First-principles data

At the LC-ωPBE level, RbInS2 (C2/c, #15) (on the r2SCAN+rVV10 structure) shows a calculated bandgap energy of 8.3 eV.
At the B3LYP level, Sr2CuO2Br2 (I4/mmm, #139) (remark: it relaxed far from the starting structure) shows a calculated bandgap energy of 2.5 eV.
According to hybrid DFT (HSE06), zinc-blende CdS (F-43m) has a calculated bandgap energy of 2.1 eV. In experiments on it, the band gap is 2.4 eV (zincblende, 300 K, direct).
At the HSE06 with spin-orbit coupling level, tetragonal TlInTe2 (on the r2SCAN+rVV10 structure) shows a calculated bandgap energy of 0.8 eV. In the lab, it shows a band gap of 0.86 eV (indirect).
At the HSEsol level, Ba5(BO3)3F (Pnma, #62) shows a calculated bandgap energy of 5.7 eV. In the lab, Ba5(BO3)3F (Pnma) shows an optical gap of 5.42 eV (orthorhombic, Sr5(BO3)3F type, single crystal, 80 K, optical absorption).
At the HSE06 with spin-orbit coupling level, RbY(TeO3)2 (Pnma) (on the r2SCAN structure) shows a calculated bandgap energy of 4.3 eV.
At the PBE+U level, cubic Cs2KMnF6 shows a calculated bandgap energy of 1.8 eV.
According to an optimally tuned hybrid with spin-orbit coupling, RbBa2P5O15 (Pc, #7) (on the r2SCAN structure) has a calculated bandgap energy of 9.3 eV.
According to PBE0, ZnAs (Pbca, #61) has a calculated bandgap energy of 1.5 eV. When it is measured, the band gap is 0.9 eV (diffuse reflectance).
At the DFT-PBEsol level, rock-salt LiBr (Fm-3m) shows a calculated bandgap energy of 5.0 eV. As measured, it has an optical gap of 7.2 eV (lowest absorption peak).
According to HSE06+D3, Nowotny chimney-ladder Mn15Si26 has a calculated bandgap energy of 0.0 eV. Experiment gives Mn15Si26 (I-42d) a band gap of 0.7 eV (single crystal, thermal gap, extrapolated to 0 K, corrected for MnSi precipitates, resistivity vs temperature).
At the r2SCAN0 level, Ba3Tb2P4S16 (Pbcn, #60) (on the r2SCAN structure) (remark: 4f levels left out) shows a calculated bandgap energy of 4.3 eV.